DFT results

At the DFT (PBE) level, GeSi3C6 (Cm) shows a formation energy of 0.51 eV atom⁻¹.
At the DFT (PBE) level, B2NP (P3m1) shows a me* of 0.42 m0.
At the PBE+D3(BJ) level, InSbSe2Te (R3m) (-2% biaxial strain in the (0001) plane) (remark: without LO-TO splitting) shows a maximum zone-center phonon frequency (no LO-TO splitting) of 196 cm^-1.
At the MACE-MPA-0 (machine-learned potential) level, In2BAlN4 (I-4) shows a formation energy of -0.44 eV atom⁻¹.
At the DFT (r2SCAN) level, rhombohedral sodium hexafluoroarsenate (R-3) shows a volume per atom of 12.0 Å³/atom.
According to DFT (PBE), ZnGeSn2N4 (I-4) has a calculated band gap of 0.00 eV.
According to CHGNet 0.3.0 (machine-learned potential), KO3Br (R3m) has a volume per atom of 18.6 Å³/atom. In experiments on KO3Br (R3m), the volume is 16.95 Å³/atom (diffraction).
According to DFT (PBE), VFeP2S6 (C2) has a calculated band gap of 0.33 eV.
At the GFN1-xTB (tight binding) level, SnSiGe2 (R3m) (+2.4% uniaxial strain along [0001]) shows a volume per atom of 25.8 Å³/atom.
According to DFT (PBE), Lu3Fe2Si3 (Cmcm) has a net magnetic moment μ of 0.00 μB/atom.
According to DFT (PBE), Li6NbAsO8 (P2) (remark: doubtful: it includes the strain energy of another functional's geometry) has a formation energy of -2.09 eV atom⁻¹.
According to PBE+U, Mn2SnTiO6 (R3) has a me* of 1.38 m0.
At the SCAN level, InGa2N3 (P3m1) shows a directionally averaged hole effective mass (harmonic mean) of 0.279 m0.
At the GW (G0W0 from PBE) level, ScInAl2N4 (P2/m) shows a calculated minimum direct band gap of 3.001 eV.
At the DFT (PBE) level, an isolated sheet of bismuth(III) sulfide shows a me* of 0.15 m0.
At the DFT (r2SCAN) level, Mg8S7Se (P3m1) (+1% uniaxial strain along [0001], other dimensions held) shows a directionally averaged hole effective mass (harmonic mean) of 0.748 m0.
According to DFT (PBE), Cu2InAlO4 (Imm2) (-0.5% biaxial strain in the (100) plane) has an energy relative to the unstrained structure of 0.689 meV per atom and an average of the two in-plane principal stresses (tension taken as positive) of -1.704 GPa.
According to WC, hexagonal perovskite cesium magnesium chloride (+1.5% uniaxial strain along [0001]) has a directionally averaged hole effective mass (harmonic mean) of 2.361 m0.
At the PET-OMat-S (machine-learned potential) level, ZrRu3C (Pm-3m) (at 2 GPa) (remark: without LO-TO splitting) shows a maximum zone-center phonon frequency (no LO-TO splitting) of 521 cm^-1.
According to DFT (r2SCAN), an isolated sheet of Ga2SeS (remark: doubtful) has an ionization energy of 6.40 eV.
According to SevenNet-l3i5 (machine-learned potential), WRe (Cmmm) (-2% biaxial strain in the (100) plane) has a wavenumber of the lowest-lying optical phonon at the Brillouin zone centre (negative if imaginary) of 60.02 cm^-1.
At the DFT (PBE) level, Li2BiAsF12 (P-1) (-0.8% biaxial strain in the (001) plane) shows a unit-cell parameter a of 5.308 Å, a lattice parameter b of 5.482 Å, a lattice parameter c of 9.287 Å, a mass density of 3.878 g cm⁻³, a ⟨dNN⟩ of 1.910 Å and a shortest bond length from As to its first coordination sphere of 1.767 Å.
According to DFT (PBE), BiSbSe3 (C2) has a formation energy of -0.24 eV atom⁻¹.
According to DFT (PBEsol), MnCoPd3Ni3 (P-4m2) has a unit-cell parameter a of 3.653 Å, a lattice parameter c of 7.432 Å, a mass density of 10.20 g cm⁻³, a ⟨dNN⟩ of 2.578 Å, a shortest bond length from Mn to its first coordination sphere of 2.572 Å and a d_max from Mn to its first coordination shell of 2.591 Å.
According to HSE06@PBE, NaLaMoO5 (P4/nmm) (at 3 GPa) has a calculated band gap of 4.80 eV.
At the DFT (PBE) level, NaAlTe2 (I4/mcm) (+4.5% uniaxial strain along [100], other dimensions held) shows a calculated minimum direct band gap of 1.321 eV.
According to DFT (PBE), H2TaBiS6 (R3) has a density of states within about 0.2 eV of the Fermi energy of 0.599 states/eV per atom.
At the DFT (PBE) level, MgZn3O4 (Amm2) (-1% uniaxial strain along [010]) (remark: doubtful) shows a mean electronic dielectric constant ε∞ of 4.186 and a directionally averaged long-wavelength refractive index of 2.046.
According to DFT (PBEsol), Sn3SiO8 (R-3) (+0.5% biaxial strain in the (0001) plane) has a volume per atom of 10.2 Å³/atom.
According to GFN1-xTB (tight binding), NbTi2MoS8 (P-6m2) (remark: without LO-TO splitting) has a maximum zone-center phonon frequency (no LO-TO splitting) of 399 cm^-1.
According to SevenNet-l3i5+D3(BJ) (machine-learned potential), GeC (P3m1) (-1.5% biaxial strain in the (0001) plane) has an energy relative to the unstrained structure of 7.811 meV per atom and an average of the two in-plane principal stresses (tension taken as positive) of -7.272 GPa.
At the HSE06@PBE level, Mg2ZnO3 (Immm) (-1% biaxial strain in the (010) plane) shows a calculated band gap of 4.60 eV.